ω-zirconium (P6/mmm, hexagonal) by r2SCAN meta-GGA -> density of states within about 0.2 eV of the Fermi level 0.892 states/eV per atom, mean Fermi velocity 3.439 10⁵ m/s, shear modulus (Hill average) 51.23 GPa, Young's modulus (Hill average) 130.8 GPa, elastic constant C11 171.5 GPa, elastic constant C12 70.66 GPa; vs lab value: shear modulus 45.1 GPa (ultrasonic interferometry at 6.9-10.9 GPa), Young's modulus 118.3 GPa (ultrasonic velocities)
monoclinic Ir1 Pt3 Si4 (Pm, monoclinic) by LAK -> density of states within about 0.2 eV of the Fermi level 0.204 states/eV per atom
trigonal Ge1 Nb1 Ta1 (P3m1, trigonal) by SCAN -> density of states within about 0.2 eV of the Fermi level 0.462 states/eV per atom, mean Fermi velocity 5.266 10⁵ m/s
tetragonal Al1 Cd3 (P4/mmm, tetragonal) by SCAN -> density of states within about 0.2 eV of the Fermi level 0.310 states/eV per atom
orthorhombic Ge1 Ir1 Ni1 Si1 (Pmc21, orthorhombic), uniaxial strain ε = -0.5% along [010] by BLYP -> density of states within about 0.2 eV of the Fermi level 0.342 states/eV per atom
tetragonal Ga1 Ni5 Zn4 (P4/m, tetragonal), uniaxial strain ε = -2.4% along [001] by DFT-LDA -> density of states within about 0.2 eV of the Fermi level 0.471 states/eV per atom
cubic Li4 Nb3 Ti1 (Im-3m, cubic), -3% isotropic strain within the (111) plane by DFT (PBE) -> density of states within about 0.2 eV of the Fermi level 0.511 states/eV per atom, energy relative to the unstrained cell 14.70 meV/atom, mean in-plane stress, positive in tension -5.051 GPa
orthorhombic Mo5 Nb1 W1 (Fmm2, orthorhombic), uniaxial strain ε = +1.6% along [001] by AM05 -> density of states within about 0.2 eV of the Fermi level 0.519 states/eV per atom
cubic Ga3 Li1 (Pm-3m, cubic), constrained to the LiAl3 lattice by LDA (VWN) -> density of states within about 0.2 eV of the Fermi level 0.351 states/eV per atom
tetragonal Bi1 Fe1 Te2 Zr2 (P-4m2, tetragonal) by DFT-LDA -> density of states within about 0.2 eV of the Fermi level 0.896 states/eV per atom, spin polarisation near the Fermi level -22.38 %, largest spin moment on one atom 2.192 μB
face-centered cubic platinum by DFT (PBEsol) -> density of states within about 0.2 eV of the Fermi level 1.756 states/eV per atom, mean Fermi velocity 4.396 10⁵ m/s, shear modulus (Hill average) 66.43 GPa, Young's modulus (Hill average) 185.3 GPa, elastic constant C11 363.9 GPa, elastic constant C12 257.3 GPa; vs lab value: shear modulus 61 GPa (fcc), Young's modulus 165 GPa (298 K), C11 346.7 GPa (single crystal, 300 K), C12 250.7 GPa (cubic, single crystal)
NbSi2C3 (I-4m2), -2% uniaxial strain along [001] by DFT (PBEsol) -> density of states within about 0.2 eV of the Fermi level 0.405 states/eV per atom, energy relative to the unstrained cell 3.055 meV/atom, uniaxial stress, positive in tension -3.882 GPa
Ga2PSb (R3m), on the lattice of Ga2PAs by r2SCAN meta-GGA (remark: doubtful) -> density of states within about 0.2 eV of the Fermi level 0.014 states/eV per atom
orthorhombic NiSb2 (nickel diantimonide) (Pnnm, orthorhombic) by RPBE -> density of states within about 0.2 eV of the Fermi level 0.429 states/eV per atom
MoNbN2 (P-6m2) by r2SCAN meta-GGA -> density of states within about 0.2 eV of the Fermi level 0.480 states/eV per atom, mean Fermi velocity 3.846 10⁵ m/s
monoclinic Ge1 Ni2 Si3 Zr2 (Pm, monoclinic) by DFT (PBE) -> density of states within about 0.2 eV of the Fermi level 0.571 states/eV per atom